According to PBEsol, molybdomenite (PbSeO$_3$) has a ΔH$_f$ of -1.10 eV per atom. When it is measured, the formation enthalpy is -537.6 kJ/mol, or -1.114 eV/atom (monoclinic, 298 K). According to LDA, IrPd$_3$ (10$\bar{1}$0) (No. 164) (slab thickness = 7.0 Å) has a theoretical bandgap of 0.00 eV. According to PBEsol, LiMnAs (1 0 0) (No. 129) (slab thickness = 3.8 Å) (remark: not the ground state) has a magnetic moment per atom of 1.10 μB/atom. According to HSE06@PBE, ordered MgS$_{0.5}$Se$_{0.5}$ (11$\bar{2}$0) (No. 166) (slab thickness = 5.6 Å) has a theoretical bandgap of 1.35 eV. At the PBE level, W$_2$CrReO$_{12}$ (No. 139) shows a mean atomic volume of 13.5 Å3/atom. At the PBE+D3(BJ) level, ordered In$_{0.8}$Al$_{0.2}$P (No. 160) shows a compression modulus of 69 GPa. At the HSEsol level, cristobalite SiO$_2$ (0 0 1) (No. 92) (slab thickness = 6.9 Å) shows an E$_{vac}$ − E$_{VBM}$ of 9.18 eV. When SiO2 (amorphous) is measured, the ionisation energy is 9.4 eV. According to HSE03, ordered Rb$_{0.5}$K$_{0.5}$Br$_{0.5}$I$_{0.5}$ (1 1 0) (No. 123) (slab thickness = 3.5 Å) has a conduction band minimum below the vacuum level of 1.53 eV. At the PW91 level, a Pb$_{Mg}$ center in η-MgZn$_2$ (No. 194) (on 1 of 12 sublattice sites) (remark: doubtful: it includes the strain energy of another functional's geometry) shows a substitution energy E$_{sub}$ of 1.31 eV. According to SevenNet-0 (machine-learned potential), Sb substituting for S (next to 3 Hg and 1 Zn) in MgHgZn2S4 (P3m1) (1 in 16) has a substitution energy E$_{sub}$ of 1.40 eV. According to RPBE+D3, Sb$_2$SeTe$_2$ (0 1 0) (No. 8) (slab thickness = 8.4 Å) has a theoretical bandgap of 0.95 eV. In experiments on bulk Sb2SeTe2 (alloy, R-3m), the band gap is 0.42 eV (98 K, FTIR). At the PBE0 level, a Ti$_{Sn}^{0}$ center in TiSnS$_3$Se (No. 156) (cell size N$_{atoms}$ = 24) (remark: doubtful: the step to a band edge, which was taken from another method's bands, may not hold here) shows a theoretical widest band gap in the vicinity of the Fermi level of 0.820 eV and a theoretical occupied-unoccupied gap of 0.820 eV.